Simulation summary

According to RPBE, Sb2TaReO8 [I-4] has an electronic DOS in a window of about ±0.4 eV centered on the Fermi energy of 0.273 states/eV per atom, a spin polarization near E_F of 4.19 % and a highest spin magnetic moment among all atomic sites of 0.637 μB.

According to DFT-PBE, trigonal Hf3TaNb2C6 [#164] (-2.4% (11-20) biaxial strain) has a perpendicular strain ε_⊥ along the (11-20) normal of 1.338 %.

According to MACE-MPA-0 (machine-learned potential), orthorhombic Nb2MnSi6 [#21] (+2% (001) biaxial strain) has a volume per atom of 14.2 Å³ per atom.

At the HSE06@PBE level, hexagonal BN [#187] shows a calculated minimum direct band gap of 5.831 eV. In experiments on BN (hexagonal layered, P63/mmc), the smallest direct gap is 6.36 eV (film, 300 K, photocurrent excitation spectroscopy).

At the DFT-PBEsol level, orthorhombic Gd2TiN3 [#71] shows a unit-cell edge length a of 3.260 Å, a b-axis lattice constant of 4.716 Å, a unit cell dimension c of 9.999 Å, a calculated density of 8.737 g cm⁻³, a mean NN distance of 2.255 Å and a distance from titanium to the closest atom in its first coordination shell of 2.180 Å.

According to r2SCAN+D3(BJ), TaMo2ReS8 [Pmm2] has a unit-cell edge length a of 3.237 Å, a b-axis lattice constant of 11.96 Å, a unit cell dimension c of 5.557 Å, a calculated density of 6.292 g cm⁻³, a mean NN distance of 2.401 Å and a distance from sulfur to the closest atom in its first coordination shell of 2.381 Å.

At the DFT-PBEsol level, Ga2NP [P3m1] shows a volume per atom of 15.5 Å³ per atom.

According to SCAN, tetragonal Pb2HfSnO6 [#123] (remark: doubtful: it includes the strain energy of another functional's geometry) has an enthalpy of formation of -2.20 eV atom⁻¹.

According to PET-OMAD-S (machine-learned potential), orthorhombic Hf2NbVSi4 [#47] (remark: without LO-TO splitting) has a highest Γ-point phonon frequency of 391 1/cm.

At the DFT-PBEsol level, CuIn2O4 [Fd-3m] shows a calculated density of 6.703 g cm⁻³, a mean NN distance of 2.059 Å, a unit-cell edge length a of 8.912 Å and an average of the 4 shortest interatomic distances from the Cu site of 2.010 Å.

At the DFT-r2SCAN level, tetragonal CdZnTe2 [#115] shows a K_0 of 45 GPa.

According to SCAN, cubic PtSe [#216] has a calculated electronic band gap of 0.00 eV.

At the SevenNet-l3i5 (machine-learned potential) level, LiCuZr4S8 [F-43m] shows a volume per atom of 20.9 Å³ per atom.

According to DFT-PBEsol, monoclinic ZrPt3Si3Ge [#6] (+2% (001) biaxial strain) has a largest Zr–ligand distance in the first coordination shell of 3.370 Å and a perpendicular strain ε_⊥ along the (001) normal of -2.618 %.

According to DFT-PBEsol, tetragonal TiZrO4 [#123] has an enthalpy of formation of -3.17 eV atom⁻¹. When TiZrO4 (Pbcn) is measured, the formation enthalpy is -2024.1 kJ/mol (298 K).

At the DFT-r2SCAN level, a free-standing 2D crystal of PbO shows an E_vac − E_CBM of 1.78 eV.